DFT results

tetragonal barium gold aluminum oxide (Ba2AuAlO4) (space group P4/mmm, #123); HSE06 (remark: doubtful: it includes the strain energy of another functional's geometry); formation energy from the elements: -2.39 eV per atom
tetragonal LuSeF (space group P4/nmm, #129); HSE06; theoretical band gap: 1.99 eV
Sn5C4Ge (space group I-4); PET-MAD-S 1.6 (machine-learned potential) (remark: without LO-TO splitting); maximum zone-center phonon frequency (no LO-TO splitting): 582 cm⁻¹
BaS (space group R3m); PBEsol; average volume per atom: 31.8 Å³ per atom; vs measured: BaS (Fm-3m): volume 32.58 Å³/atom (diffraction)
monoclinic strontium tantalum niobium fluoride (Sr2TaNbF14) (space group Pm, #6), +0.75% equibiaxial strain in (001); r²SCAN; wavenumber of the lowest-lying optical phonon at the Brillouin zone centre (negative if imaginary): 48.51 cm⁻¹; mean clamped-ion dielectric constant: 2.423; long-wavelength index of refraction (isotropic average): 1.557
CsAlS2 (space group Ama2); PBEsol (remark: without LO-TO splitting); maximum zone-center phonon frequency (no LO-TO splitting): 521 cm⁻¹
monoclinic Ti-Zn-Cu-Ga compound Ti3ZnCu2Ga6 (space group C2/m, #12); LDA; density of states within about 0.4 eV of the Fermi energy: 0.370 states/eV per atom
rhombohedral indium gallium aluminum antimonide (In3Ga3Al2Sb8) (space group R3m, #160); PET-OMAD-S (machine-learned potential); average volume per atom: 30.9 Å³ per atom
cubic Mn-Co-Ni-Mg compound MnCoNiMg (space group F-43m, #216); PBEsol+DMFT; largest lasting magnetic moment of any d shell in the paramagnetic regime: 3.442 μB; max. instantaneous d moment: 3.607 μB
orthorhombic Zn3CdS2Se2 (space group Amm2, #38); MACE-MPA-0 (machine-learned potential); compression modulus: 56 GPa
tetragonal Rh-Ag-Cu compound RhAgCu4 (space group P4/mmm, #123); PBEsol; compression modulus: 170 GPa
trigonal Hf-Ti-Pt compound HfTi2Pt9 (space group P-3m1, #164); HSE06; average volume per atom: 15.3 Å³ per atom
trigonal gallium aluminum phosphide (GaAl2P3) (space group P3m1, #156), at 0.5 GPa; HSEsol; theoretical band gap: 2.14 eV
rhombohedral Au-Cu-Sn compound Au2CuSn (space group R3m, #160), -1.5% equibiaxial strain in (10-10); r²SCAN+D3(BJ)-ATM (remark: doubtful); E_strain: 1.319 meV atom⁻¹
ZnGeO3 (space group Amm2), +2.4% uniaxial strain along [010], other dimensions held; PBEsol; static dielectric constant: 7.3
monoclinic VNbMgO2F8 (space group Cm, #8); r²SCAN+D3(BJ) (remark: doubtful: two programs disagree under rVV10); unit-cell edge length c: 7.590 Å; average distance between each V atom and its closest neighbour: 1.549 Å
tetragonal Ru-Pt compound RuPt (space group P4/mmm, #123); LDA; average volume per atom: 13.8 Å³ per atom
orthorhombic Ta-Ni-Pt compound Ta6NiPt3 (space group Amm2, #38); PBEsol+DMFT; largest lasting magnetic moment of any d shell in the paramagnetic regime: 0.068 μB; max. instantaneous d moment: 1.033 μB; ratio of the quasiparticle effective mass to the band mass: 1.042
WPt (space group Pmma); mBEEF; formation energy from the elements: -0.31 eV per atom
cubic Ti-Ru-Ni-Al compound TiRuNiAl (space group F-43m, #216); LDA; formation energy from the elements: -0.68 eV per atom
trigonal W3Ru2CN4 (space group P3m1, #156); HSE06; largest on-site spin moment: 1.507 μB
tetragonal hafnium zirconium iridium arsenide (HfZrIr2As2) (space group P-4m2, #115); BEEF-vdW; ω_max(Γ) of the simulation cell: 232.6 cm⁻¹; alloy formation enthalpy from the F-43m parent compounds ZrIrAs and HfIrAs: -0.435 meV atom⁻¹
cubic potassium titanium tantalum oxide (K2TiTaO6) (space group Fm-3m, #225); PBEsol (remark: without LO-TO splitting); maximum zone-center phonon frequency (no LO-TO splitting): 843 cm⁻¹
tetragonal Zn4CsP2As (space group P4/mmm, #123); r²SCAN+rVV10; theoretical Eg (direct): 0.401 eV